DFT results

In the lab, LaSn3 (Pm-3m) shows a volume of 27.34 Å³/atom (diffraction). Within MACE-MPA-0 (machine-learned potential), L12 LaSn3 (Pm-3m) is found to have a cell volume per atom of 27.7 Å^3/atom.

tetragonal NbRu5CoAl5 (I-4m2, No. 119) was studied in PBEsol, where its cell volume per atom equals 13.3 Å^3/atom.

Within r2SCAN, rhombohedral Sb4Te3 (R-3m, No. 166) is found to have a cell volume per atom of 33.2 Å^3/atom.

BaCuSF (P4/nmm) was studied in LDA, where its cell volume per atom equals 17.7 Å^3/atom.

Cu3Co4Ni5 (Pmm2) (at 10 GPa) was studied in EAM (force field), where its cell volume per atom equals 10.6 Å^3/atom.

rhombohedral LiIrPb2O6 (R3, No. 146) was studied in PBEsol, where its cell volume per atom equals 12.5 Å^3/atom.

Cr2ZnC (R-3m) was studied in vdW-DF, where its cell volume per atom equals 11.6 Å^3/atom.

Within PET-OMat-S (machine-learned potential), RhNiSi3Ge (P2/m) is found to have a cell volume per atom of 14.9 Å^3/atom.